Formula  Space group  Theory  Atomic volume [Å³/atom]  experimental value
HfMo2Nb2C5  Imm2  PBE  11.1  -
TaSi2  I4/mmm  PBEsol  14.5  TaSi2 (P6422): volume 14.47 Å³/atom (diffraction)
Al5CuNi4  C2/m  SevenNet-0 (machine-learned potential)  13.3  -
PbZnPF  P4/nmm  PBEsol  17.7  -
PtCoNi2Si4  Pm  PW91  13.0  -
Cd2SSe  P-4m2  PET-OMat-S+D3(BJ) (machine-learned potential)  26.9  -
Ni3Sn2Sb2  C2/m  LDA  17.4  -
zinc-blende BeSe  -  PBE+D3(BJ)+SOC  17.0  -